Simulation summary

Calculations on LaCsP4O12 (space group P2_1, no. 4) with r²SCAN yield a volume of 16.5 Å³ per atom. When it is measured, the volume is 16.23 Å³/atom (293 K, diffraction).
Calculations on NbSbO4 (space group Pna21) with r²SCAN0 yield an electronic permittivity of 4.93.
Calculations on spinel Cr2HgSe4 with revPBE+D3 (remark: D3 may have made this false) yield a spin moment of Cr of 2.79 μB. Experiment gives it an ordered moment of 3 μB (for Cr, 2 K, saturation magnetization per Cr ion).
Calculations on fluorite-type TiH2 with revTPSS yield a volume of 7.1 Å³ per atom. Experimentally, it has a volume of 7.25 Å³/atom (diffraction).